Within EAM (force field), FeAg in P4/mmm is found to have a G_H of 48.93 GPa, an aggregate Young's modulus Y (VRH) of 130.8 GPa, an elastic constant C11 of 212.2 GPa, an elastic constant C12 of 77.62 GPa, an elastic constant C13 of 114.0 GPa and an elastic constant C33 of 170.8 GPa.
ordered Hg0.5Zn0.5S in P63mc (at the lattice parameters of HgZnSe2) was studied in DFT (PBEsol), where its G_H equals 21.57 GPa, its aggregate Young's modulus Y (VRH) equals 52.94 GPa, its elastic constant C11 equals 58.91 GPa, its elastic constant C12 equals 20.89 GPa, its elastic constant C13 equals 13.42 GPa and its elastic constant C33 equals 78.31 GPa.
Within DFT (r2SCAN), GaAl5N3P3 in P3m1 is found to have a G_H of 67.92 GPa, an aggregate Young's modulus Y (VRH) of 171.9 GPa, an elastic constant C11 of 211.0 GPa, an elastic constant C12 of 70.95 GPa, an elastic constant C13 of 72.42 GPa and an elastic constant C33 of 251.2 GPa.
MnCu3 in Pm-3m was studied in MACE-MPA-0 (machine-learned potential) (remark: not the ground state), where its G_H equals 45.00 GPa, its aggregate Young's modulus Y (VRH) equals 120.5 GPa, its elastic constant C11 equals 148.8 GPa, its elastic constant C12 equals 113.2 GPa, its elastic constant C44 equals 82.06 GPa and its Poisson's ratio ν_H in the Hill approximation equals 0.339.
Mg4CdCuO6 in P2/m was studied in PET-OMat-S (machine-learned potential), where its G_H equals 74.82 GPa and its aggregate Young's modulus Y (VRH) equals 189.5 GPa.
LaYGa2O6 in Fm-3m was studied in MACE-MPA-0 (machine-learned potential), where its G_H equals 96.86 GPa, its aggregate Young's modulus Y (VRH) equals 248.2 GPa, its elastic constant C11 equals 315.9 GPa, its elastic constant C12 equals 125.9 GPa and its elastic constant C44 equals 98.11 GPa.
Within DFT (LDA), GeSb4S4 in P-3m1 is found to have a G_H of 32.76 GPa, an aggregate Young's modulus Y (VRH) of 81.20 GPa, an elastic constant C11 of 114.2 GPa, an elastic constant C12 of 32.90 GPa, an elastic constant C13 of 35.63 GPa and an elastic constant C33 of 56.53 GPa.
ThPb3 in Pm-3m was studied in SevenNet-0 (machine-learned potential), where its G_H equals 10.52 GPa, its aggregate Young's modulus Y (VRH) equals 29.84 GPa, its elastic constant C11 equals 66.08 GPa, its elastic constant C12 equals 58.20 GPa, its elastic constant C44 equals 19.79 GPa and its Poisson's ratio ν_H in the Hill approximation equals 0.418.
Within PET-OMat-S (machine-learned potential), ZrNbAg2 in Amm2 is found to have a G_H of 35.75 GPa, an aggregate Young's modulus Y (VRH) of 97.50 GPa, a Poisson's ratio ν_H in the Hill approximation of 0.364, a longitudinal acoustic velocity (polycrystalline average) of 4.352 km s⁻¹, a transverse wave speed c_T in a polycrystalline solid of 2.014 km s⁻¹ and an elastic Debye temperature θ_D of 253.8 K.
Within PET-OMat-S (machine-learned potential), PbSi2 in P3m1 is found to have a G_H of 28.28 GPa, an aggregate Young's modulus Y (VRH) of 71.15 GPa, an elastic constant C11 of 88.93 GPa, an elastic constant C12 of 30.97 GPa, an elastic constant C13 of 24.63 GPa and an elastic constant C33 of 102.9 GPa.
Within SevenNet-0 (machine-learned potential), GaB3As4 in Pmm2 is found to have a G_H of 43.58 GPa, an aggregate Young's modulus Y (VRH) of 114.2 GPa, a Poisson's ratio ν_H in the Hill approximation of 0.310, a calculated Vickers hardness (empirical relation) of 6.581 GPa, a longitudinal acoustic velocity (polycrystalline average) of 5.487 km s⁻¹ and a transverse wave speed c_T in a polycrystalline solid of 2.877 km s⁻¹.
Co2FeMg in Fm-3m was studied in SevenNet-0 (machine-learned potential), where its G_H equals 49.61 GPa, its aggregate Young's modulus Y (VRH) equals 135.4 GPa, its elastic constant C11 equals 206.8 GPa, its elastic constant C12 equals 147.0 GPa, its elastic constant C44 equals 69.60 GPa and its Poisson's ratio ν_H in the Hill approximation equals 0.365.
Within MACE-MPA-0 (machine-learned potential), NaMnF3 in Pm-3m (remark: not the ground state) is found to have a G_H of 25.87 GPa, an aggregate Young's modulus Y (VRH) of 68.19 GPa, an elastic constant C11 of 116.2 GPa, an elastic constant C12 of 35.62 GPa, an elastic constant C44 of 19.09 GPa and a Poisson's ratio ν_H in the Hill approximation of 0.318.
Within PET-OMat-S (machine-learned potential), Y2Co8GaAl in Cmmm is found to have a G_H of 57.98 GPa and an aggregate Young's modulus Y (VRH) of 149.8 GPa.
Co2PtSi6 in Immm was studied in SevenNet-l3i5 (machine-learned potential), where its G_H equals 30.07 GPa and its aggregate Young's modulus Y (VRH) equals 84.62 GPa.
Within SevenNet-0 (machine-learned potential), NiAgIr2 in P4mm is found to have a G_H of 60.98 GPa, an aggregate Young's modulus Y (VRH) of 165.1 GPa, an elastic constant C11 of 320.9 GPa, an elastic constant C12 of 72.06 GPa, an elastic constant C13 of 168.5 GPa and an elastic constant C33 of 228.7 GPa.
Within MACE-MPA-0 (machine-learned potential), CdHg2Se3 in P3m1 is found to have a G_H of 12.92 GPa, an aggregate Young's modulus Y (VRH) of 34.90 GPa, an elastic constant C11 of 61.53 GPa, an elastic constant C12 of 30.30 GPa, an elastic constant C13 of 25.70 GPa and an elastic constant C33 of 64.78 GPa.
Hf3Ti4N7 in C2/m was studied in PET-OMAD-S (machine-learned potential), where its G_H equals 151.1 GPa, its aggregate Young's modulus Y (VRH) equals 379.7 GPa, its Poisson's ratio ν_H in the Hill approximation equals 0.257, its longitudinal acoustic velocity (polycrystalline average) equals 6.959 km s⁻¹, its transverse wave speed c_T in a polycrystalline solid equals 3.982 km s⁻¹ and its elastic Debye temperature θ_D equals 606.0 K.
Within PET-OMAD-S (machine-learned potential), ZrTi6N7 in C2/m is found to have a G_H of 151.7 GPa, an aggregate Young's modulus Y (VRH) of 380.8 GPa, a Poisson's ratio ν_H in the Hill approximation of 0.255, a longitudinal acoustic velocity (polycrystalline average) of 8.882 km s⁻¹, a transverse wave speed c_T in a polycrystalline solid of 5.093 km s⁻¹ and an elastic Debye temperature θ_D of 790.8 K.
Hg4SSeTe2 in P4/mmm was studied in SevenNet-l3i5 (machine-learned potential), where its G_H equals 13.70 GPa, its aggregate Young's modulus Y (VRH) equals 37.64 GPa, its elastic constant C11 equals 69.46 GPa, its elastic constant C12 equals 39.41 GPa, its elastic constant C13 equals 40.54 GPa and its elastic constant C33 equals 66.32 GPa.
ordered In0.6Al0.4P in R3m was studied in PET-MAD-S 1.6 (machine-learned potential), where its G_H equals 35.59 GPa, its aggregate Young's modulus Y (VRH) equals 91.26 GPa, its elastic constant C11 equals 123.5 GPa, its elastic constant C12 equals 47.56 GPa, its elastic constant C13 equals 37.18 GPa and its elastic constant C33 equals 138.0 GPa.
Within DFT (PBE), Al2CS in R3m is found to have a G_H of 58.20 GPa, an aggregate Young's modulus Y (VRH) of 143.1 GPa, an elastic constant C11 of 217.7 GPa, an elastic constant C12 of 60.72 GPa and an elastic constant C13 of 30.37 GPa.
SnO2 in P63mc was studied in PBE+D3(BJ), where its G_H equals 44.41 GPa, its aggregate Young's modulus Y (VRH) equals 109.6 GPa, its elastic constant C11 equals 289.7 GPa, its elastic constant C12 equals 91.04 GPa and its elastic constant C13 equals 26.86 GPa. In the lab, SnO2 (P42/mnm) shows a shear modulus of 101 GPa (single crystal, Voigt-Reuss-Hill average of ultrasonic elastic constants) and a Young's modulus of 263 GPa (298 K).
ordered W0.5Mo0.5O3 in P4/mmm was studied in PET-OMat-S (machine-learned potential), where its G_H equals 127.3 GPa, its aggregate Young's modulus Y (VRH) equals 316.8 GPa, its elastic constant C11 equals 561.9 GPa, its elastic constant C12 equals 29.43 GPa, its elastic constant C13 equals 28.07 GPa and its elastic constant C33 equals 561.5 GPa.